DFT results

* Ni6Pd3PtMn2 (Pmm2): AM05 magnetization M 1.04 μB/atom
* Ba2SrTi3O9 (Amm2): rigid-ion Morse (force field) (remark: doubtful) bulk modulus B 164 GPa
* Zn2Co4Sr (I4/mcm): DFT (PBE) average volume per atom 15.8 Å³ per atom
* Zn2SeTe (P3m1), biaxial ε∥ = -1%, (11-20) plane: PBE+D3 strain energy per atom 1.609 meV/atom, average in-plane stress (tensile positive) -0.838 GPa
* Ba2LiNaAs2 (P-62m): DFT (PBEsol) calculated band-gap energy 0.63 eV
* SnS2, sheet, +4% uniaxial strain along a shortest lattice vector: DFT (PBEsol) electron affinity χ 5.50 eV
* Sn2HfBa3O9 (P4/mmm): SevenNet-l3i5 (machine-learned potential) E_f -2.59 eV per atom
* AlMn (Pm-3m): DFT (PBE) average DOS within approximately ±0.2 eV of the Fermi level 0.964 states/eV per atom, average Fermi velocity 2.719 10⁵ m/s, spin polarization near the Fermi level -66.17 %, maximum local spin moment 2.149 Bohr magnetons [measured: AlMn (τ, P4/mmm): ordered moment = 1.94 μB (for Mn)]
* CsCl-type MnV, biaxial ε∥ = -3%, (001) plane: DFT (PBEsol) min. optical phonon freq. at Γ (imag. as negative) 277.8 cm⁻¹
* ZnLa4As4O (P-43m), +3% biaxial strain parallel to (001), zero out-of-plane strain: DFT (PBEsol) mean nearest-neighbor separation 2.451 Å, shortest center-to-vertex distance in the La coordination polyhedron 2.407 Å, first-shell La bond distance (max.) 2.407 Å
* CdAu2Pr (Fm-3m): DFT (r2SCAN) (remark: not the ground state; doubtful: the cells may be in different spin or electronic states, so their differences needn't come from the stated change) average DOS within approximately ±0.2 eV of the Fermi level 2.125 states/eV per atom, average Fermi velocity 1.801 10⁵ m/s, spin polarization near the Fermi level 72.45 %, maximum local spin moment 2.032 Bohr magnetons
* rutile-type SiO2: DFT (PBE) average volume per atom 8.1 Å³ per atom [measured: volume = 7.77 Å³/atom (300 K, diffraction)]
* Bi2Mg2Ca (P-3m1): PBEsol+D3 (remark: without LO-TO splitting) maximum zone-center phonon frequency (no LO-TO splitting) 237 cm⁻¹
* Ni4AuCuSn2 (Amm2), +1% uniaxial strain along [100]: DFT (PBEsol) average volume per atom 13.6 Å³ per atom
* PtCu (P4/mmm): MEAM (force field) (remark: without LO-TO splitting) maximum zone-center phonon frequency (no LO-TO splitting) 186 cm⁻¹
* Sn2Si3C4Ge (Cm), biaxial ε∥ = +1%, (001) plane: DFT (r2SCAN) length of lattice vector a 5.986 Å, cell parameter along the b axis 3.461 Å, lattice parameter c 14.38 Å, calculated density 4.980 g/cm^3, mean nearest-neighbor separation 2.020 Å, strain perpendicular to the (001) plane -0.351 %
* zinc-blende SiGe (F-43m), +1.8% shear strain between [110] and [001]: GW (G0W0@PBE) calculated band-gap energy 0.92 eV [measured: Si0.5Ge0.5 (alloy, amorphous): optical gap = 1.45 eV (film, hydrogenated a-Si,Ge:H, about 50 at.% Ge, glow discharge, Tauc plot)]
* Sn2Ag3Li3 (Pmm2), biaxial ε∥ = -4.5%, (001) plane: DFT (PBE) average volume per atom 17.6 Å³ per atom
* NbBiPb2O6 (Amm2): DFT (r2SCAN) calculated band-gap energy 2.02 eV
* C, isolated sheet, uniaxially strained in-plane by +1%, normal to a shortest lattice vector, remaining dimensions unchanged: DFT (PBE) calculated band-gap energy 0.00 eV
* Mo3Nb (Pm-3n): MACE-MPA-0 (machine-learned potential) Hill shear modulus 25.49 GPa, E_Hill 72.81 GPa, single-crystal elastic constant C11 270.0 GPa, single-crystal elastic constant C12 118.9 GPa, single-crystal elastic constant C44 9.72 GPa
* CdTi2 (I4/mmm), with the lattice vectors of Hf2Cd: DFT (PBE) mean nearest-neighbor separation 2.947 Å, mean Ti-site bond distance (CN = 12) 3.100 Å
* In2Ga3AlSb6 (P3m1): DFT (PBE) average volume per atom 32.2 Å³ per atom
* Mn2STe (R3m), shear strain of +1.5% between the [0001] and [11-20] directions: DFT (PBE) mean nearest-neighbor separation 2.496 Å, shortest center-to-vertex distance in the S coordination polyhedron 2.400 Å, first-shell S bond distance (max.) 2.489 Å